{"compound": "GeCl3", "space_group": "R-3", "method": "evGW0@r2SCAN", "calculated smallest direct gap [eV]": 7.128}
{"compound": "CaGa₂Se₂Te₂", "space_group": "Cccm, no. 66", "method": "TASK", "calculated smallest direct gap [eV]": 1.917}
{"compound": "Ge₂STe", "space_group": "Amm2, no. 38", "method": "HSE06", "calculated smallest direct gap [eV]": 0.693}
{"compound": "LaLuN₄O₂Ta₂", "space_group": "Fmm2, no. 42", "method": "LC-ωPBE", "calculated smallest direct gap [eV]": 7.024, "median energy of the optical transitions [eV]": 11.65}
{"compound": "epsilon-FeSi", "space_group": "P2₁3, no. 198", "method": "HISS", "calculated smallest direct gap [eV]": 2.004, "measured": "smallest direct gap = 0.08 eV (single crystal, 4.2 K, infrared reflectivity and THz spectroscopy)"}
{"compound": "AlBe₂GaN₆Si₂", "space_group": "P1, no. 1", "method": "M05", "calculated smallest direct gap [eV]": 7.325}
{"compound": "BiCl₆KMg", "space_group": "P312, no. 149", "system": "at 3 gigapascals", "method": "DD-RSH-CAM", "calculated smallest direct gap [eV]": 6.286, "median energy of the optical transitions [eV]": 11.45}
{"compound": "Cl₃NaSn", "space_group": "Pm, no. 6", "system": "keeping the CuSnCl₃ lattice", "method": "RS-DDH", "calculated smallest direct gap [eV]": 5.272}
{"compound": "CdMgMo₂O₈", "space_group": "P2, no. 3", "system": "keeping the MgZnMo₂O₈ lattice", "method": "PBEsol", "calculated smallest direct gap [eV]": 2.374}
{"compound": "Ag₃Al₂InSe₆", "space_group": "I4̄, no. 82", "method": "HSE06", "calculated smallest direct gap [eV]": 1.812}
{"compound": "GeI₃", "space_group": "R3̄, no. 148", "system": "at 8 gigapascals", "method": "PBE0", "calculated smallest direct gap [eV]": 3.084}
{"compound": "AgGaP2Se6", "space_group": "P-31c", "system": "-0.5% biaxial strain in the (0001) plane", "method": "r2SCAN+D3(BJ)", "calculated smallest direct gap [eV]": 0.910, "measured": "unstrained AgGaP2Se6 (α, orthorhombic, Pbca): band gap = 2.6 eV"}
{"compound": "Cl₂Rb", "space_group": "I4/mmm, no. 139", "system": "(110) plane strained biaxially by -1.5%", "method": "r2SCAN+D3(BJ)", "calculated smallest direct gap [eV]": 2.598}
{"compound": "HfS₄Se₄Ti₂Zr", "space_group": "C2/m, no. 12", "system": "at 3 gigapascals", "method": "HISS", "calculated smallest direct gap [eV]": 0.586}
{"compound": "C5H9NO3S", "space_group": "P1", "system": "at 1.5 GPa", "method": "rVV10", "calculated smallest direct gap [eV]": 3.916}
{"compound": "Al₅AsIn₃Sb₇", "space_group": "R3m, no. 160", "method": "mBEEF", "remark": "doubtful: the gap is so narrow that the bands may be crossed or inverted", "calculated smallest direct gap [eV]": 0.141}
{"compound": "TaO2", "space_group": "I41/a", "method": "HSEsol", "calculated smallest direct gap [eV]": 1.510, "hole mass (harmonic mean over directions) [m_e]": 2.436, "measured": "TaO2 (P42/mnm): band gap = 0.3 eV (film, spectroscopic ellipsometry)"}
{"compound": "O₇Sc₂Ti₂", "space_group": "Fd3̄m, no. 227", "system": "at 16 gigapascals", "method": "HSE06", "calculated smallest direct gap [eV]": 3.987}
{"compound": "PtSi2O4", "space_group": "P21/c", "system": "-1% uniaxial strain along [100]", "method": "HSE06", "calculated smallest direct gap [eV]": 2.227}
{"compound": "C₂N₂S", "space_group": "Pbca, no. 61", "system": "+3% (100) biaxial strain, out-of-plane dimension fixed", "method": "r2SCAN+D3(BJ)-ATM", "calculated smallest direct gap [eV]": 4.126}
{"compound": "C₁₀H₁₀Cl₄N₂Pt", "space_group": "C2/m, no. 12", "system": "at 6 gigapascals", "method": "DD-PBE0", "calculated smallest direct gap [eV]": 2.836}
{"compound": "HfO₄Si", "space_group": "F4̄3m, no. 216", "system": "+2.4% axial strain along [110] at fixed cross-section", "method": "evGW0@r2SCAN", "calculated smallest direct gap [eV]": 7.377}
{"compound": "SSeW", "space_group": "P3m1, no. 156", "system": "(0001) plane strained biaxially by +1.5%", "method": "optB88-vdW", "calculated smallest direct gap [eV]": 0.736, "measured": "SSeW (alloy, P63/mmc): optical gap = 1.77 eV (1 layer, micro-photoluminescence peak)"}
{"compound": "fluorite-type O₂Sn", "method": "vdW-DF-cx", "calculated smallest direct gap [eV]": 1.750, "measured": "O2Sn (P42/mnm): band gap = 3.5 eV (n-type electrode)"}
{"compound": "F₄O₂Os", "space_group": "P6₁, no. 169", "system": "(0001) plane strained biaxially by +1.5%", "method": "DD-RSH-CAM", "calculated smallest direct gap [eV]": 6.162}
{"compound": "CuNbO3", "space_group": "P21/c", "system": "+1.6% biaxial strain in the (100) plane, other dimensions held", "method": "HSE06", "calculated smallest direct gap [eV]": 1.975, "median energy of the optical transitions [eV]": 6.098, "measured": "unstrained CuNbO3 (C2/m): smallest direct gap = 2.09 eV (powder, diffuse reflectance)"}
{"compound": "wurtz-kesterite Cu₂S₄SiZn", "system": "(001) plane strained biaxially by -3%", "method": "evGW0@PBEsol", "calculated smallest direct gap [eV]": 2.793, "measured": "unstrained Cu2S4SiZn (wurtz-stannite, Pmn21): smallest direct gap = 3.48 eV (single crystal, E parallel to c, extrapolated to 0 K, piezoreflectance)"}
{"compound": "FH₃Pb", "space_group": "Pnma, no. 62", "method": "rVV10", "calculated smallest direct gap [eV]": 3.725}
{"compound": "CS₂", "space_group": "Cmce, no. 64", "method": "HSE06+D3", "calculated smallest direct gap [eV]": 4.269}
{"compound": "MgPb₄SSe₄", "space_group": "I4/m, no. 87", "method": "GLLB-SC", "remark": "doubtful: the k-points may have missed a band edge, or a crossing of bands", "calculated smallest direct gap [eV]": 1.847}
{"compound": "BiLiO₃", "space_group": "R3c, no. 161", "method": "RS-DDH", "calculated smallest direct gap [eV]": 1.999, "measured": "BiLiO3 (Pccn): band gap = 1.63 eV"}
{"compound": "AlBr₁₂In₃", "space_group": "C2, no. 5", "method": "rev-vdW-DF2", "calculated smallest direct gap [eV]": 2.445}